Simulation summary

According to PBEsol+U, MgCo₇O₈ [P3m1, trigonal] (+1.5% uniaxial deformation along [0001]) (remark: not the ground state) has a largest spin moment on one atom of 2.745 μB. At the PBEsol level, MnSnTa₂O₈ [C2/m, monoclinic] shows a largest spin moment on one atom of 4.321 μB. According to PBEsol, lithium chromium titanate [Imma, orthorhombic] (under biaxial strain of +1.6% in the (010) plane) has a largest spin moment on one atom of 2.604 μB, an energy relative to the unstrained cell of 3.558 meV/atom and a mean in-plane stress, positive in tension of 3.918 GPa. According to r2SCAN, melilite-type Ca₂CoSi₂O₇ has a largest spin moment on one atom of 2.650 μB. As measured, it has an ordered moment of 3.1 μB (melilite (averaged tetragonal structure), single crystal, for Co, 2 K, single-crystal neutron diffraction). According to r2SCAN, NaVF₅ [Pnma, orthorhombic] has a largest spin moment on one atom of 0.980 μB. At the HSE06 level, Gd₂CF₂ [P3̄m1, trigonal] shows a largest spin moment on one atom of 6.867 μB. According to LDA, LaYCr₂O₆ [P4/mmm, tetragonal] (same cell size and shape as LaYTi₂O₆) has a largest spin moment on one atom of 2.825 μB. According to HSEsol, LiFeS2O8 [C2/m] has a largest spin moment on one atom of 4.278 μB. Measurements on LiFeS2O8 (P21/c) find an ordered moment of 4.33 μB (for Fe, 1.85 K, neutron powder diffraction). According to r2SCAN, CsVSe₂O₆ [Cc, monoclinic] has a largest spin moment on one atom of 1.850 μB. According to PBEsol, CuAlCr₄S₈ [F4̄3m, cubic] (under biaxial strain of +0.75% in the (001) plane) has a largest spin moment on one atom of 3.053 μB. In experiments on unstrained CuAlCr4S8 (F-43m), the ordered moment is 2.2 μB (for Cr, 2 K, powder neutron diffraction). At the HSEsol level, chromium(II,III) fluoride [C2/c, monoclinic] (-2.25% uniaxial deformation along [010]) shows a largest spin moment on one atom of 3.748 μB. Experiment gives Cr2F5 (C2/c) an ordered moment of 3.59 μB (for Cr, the larger of two sites', assigned to Cr²⁺, at 2 K, by neutron diffraction, on a powder). At the PBEsol level, 2H-BaMnO3 [P63/mmc] shows a largest spin moment on one atom of 2.683 μB and an energy relative to the P63mc structure of 0.36 meV/atom. Measurements on BaMnO3 (P63/mmc) find an ordered moment of 1.31 μB (for Mn, 1.7 K, neutron powder diffraction). According to LAK, manganese orthotellurate [R3, rhombohedral] has a largest spin moment on one atom of 4.503 μB. According to LDA, Cr2OSI2 [Pmm2] has a largest spin moment on one atom of 2.619 μB. At the r2SCAN level, Pb2V4O9F2 [C2/m] shows a largest spin moment on one atom of 0.990 μB. According to PBE, MnHfO₃ [R3c, rhombohedral] (under biaxial strain of +0.75% in the (0001) plane) has a largest spin moment on one atom of 4.381 μB, an energy relative to the unstrained cell of 1.133 meV/atom and a mean in-plane stress, positive in tension of 2.187 GPa.